Crystal & Symmetry & System & Functional & Mean atomic volume [Å^3/atom] & lab value \\
\hline
TiB & Pnma, no. 62 & +2% equibiaxial strain in (100) & GGA-PBE & 11.0 & unstrained TiB (Pnma): volume 10.67 Å³/atom (diffraction) \\
SrPbHf₂O₆ & Pmm2, no. 25 & -3% equibiaxial strain in (001) & MACE-MPA-0 (machine-learned potential) & 14.1 & - \\
IrCo₂Pt & I4̄m2, no. 119 & +0.5% equibiaxial strain in (100) & SevenNet-0 (machine-learned potential) & 13.1 & - \\
WMoAgAl5 & P4/mmm & +3.6% biaxial strain in the (100) plane & optB88-vdW & 16.3 & - \\